Computed values

With DFT-PBEsol, we obtain for WMoN (R3m) (at 4.5 GPa) a calculated bandgap of 0.00 eV. Experimentally, unstrained BiSbSe2Te (tetradymite solid solution, R-3m) has a band gap of 0.3 eV (77 K, scanning tunneling spectroscopy). With LDA (VWN), we obtain for BiSbSe2Te (R3m) (ε_biax = +1.5% in the (0001) plane) a calculated bandgap of 0.23 eV. Calculations on β-germanium(IV) nitride (P63/m) (initial structure: P63/m) with DFT-PBEsol yield a calculated bandgap of 2.13 eV. Calculations on K3TeF (Pm-3m) (ε_biax = +1.2% in the (001) plane) with HSE06@PBE yield a calculated bandgap of 3.25 eV. In the lab, Zr3Sn (Pm-3n) shows a band gap of 0 eV (A15, a metal, no gap). Calculations on A15 Zr3Sn (Pm-3n) with WC yield a calculated bandgap of 0.00 eV. Calculations on ScIn2GaO6 (P-6m2) with GW (G₀W₀@PBE) yield a calculated bandgap of 2.88 eV. Calculations on GaAlN2 (P2/m) with HSE06@PBE yield a calculated bandgap of 2.99 eV. Experimentally, SiZrO4 (amorphous) has a band gap of 6.0 eV. Calculations on SiZrO4 (I-4m2) with PBE0 yield a calculated bandgap of 5.70 eV. Calculations on NbMoPt4Si6 (Pm) (-1.5% strain applied along the [010] axis) with LAK yield a calculated bandgap of 0.00 eV. Calculations on ZrAlC2 (P4/mmm) with DFT-r2SCAN yield a calculated bandgap of 0.00 eV. With revPBE, we obtain for SbFeCTe (Pmn21) (at the lattice parameters of RuFeCTe) a calculated bandgap of 0.00 eV. With DFT-r2SCAN, we obtain for InAlPSb (Pmm2) a calculated bandgap of 0.61 eV.